DFT results

| Compound | Symmetry | System | measured | Theory | Remark | Result |
|---|---|---|---|---|---|---|
| beta-MoGe2 | - | ε_[100] = -1.5%, uniaxial | unstrained MoGe2 (Pnma): volume 15.65 Å³/atom (diffraction) | vdW-DF-cx | - | cell volume per atom 15.1 Å³/atom |
| Sc6BC | P2/m | -1.6% biaxial strain in the (001) plane | - | DFT-PBEsol | - | cell volume per atom 19.2 Å³/atom |
| Sc2FeSn4Ge2 | I4/mmm, #139 | - | - | DFT-PBEsol | - | formation energy from the elements -0.23 eV atom⁻¹ |
| V2MnGa | Ama2 | - | - | DFT-r2SCAN | - | density 7.509 g cm⁻³; mean NN distance 2.369 angstrom; length of lattice vector a 4.643 angstrom; b-axis length 6.586 angstrom; lattice parameter c 6.554 angstrom; mean Mn-site bond distance (CN = 14) 2.700 angstrom |
| HfZr2PdNi3As4 | Pm, #6 | - | - | BEEF-vdW | - | calculated E_gap 0.00 eV |
| B1 InAs | - | fixed InP cell | unstrained InAs (F-43m): band gap 0.35 eV (298 K) | DFT (LDA) | - | calculated E_gap 0.00 eV |
| CaAl2ZrO6 | R32, #155 | - | - | DFT-r2SCAN | - | cell volume per atom 9.8 Å³/atom |
| Sr2FeO3H | Immm | - | - | DFT-PBEsol | doubtful | bulk modulus B 116 GPa |
| VCo | Pm-3m, #221 | ε_[111] = -1.5%, uniaxial | - | DFT-PBEsol | - | length of lattice vector a 2.852 angstrom; density 7.871 g cm⁻³; mean NN distance 2.437 angstrom; shortest bond length from V to its first coordination sphere 2.437 angstrom; longest V–neighbour distance in the first coordination sphere 2.480 angstrom; average lateral strain 0.467 % |
| MgZnC | P4222, #93 | - | - | DFT-HSE06 | - | density 4.582 g cm⁻³; mean NN distance 2.285 angstrom; length of lattice vector a 5.281 angstrom; lattice parameter c 5.286 angstrom |
| Ga5N4Sb | R3m, #160 | - | - | DFT-PBEsol | - | near-Fermi-level density of states (DOS, window half-width ≈ 0.2 eV) 0.113 states/eV per atom |
| C26H18Se2 | P-1 | at 0.5 GPa | - | HSE06+D3(BJ) | without LO-TO splitting | highest Γ-point phonon frequency 3243 cm-1 |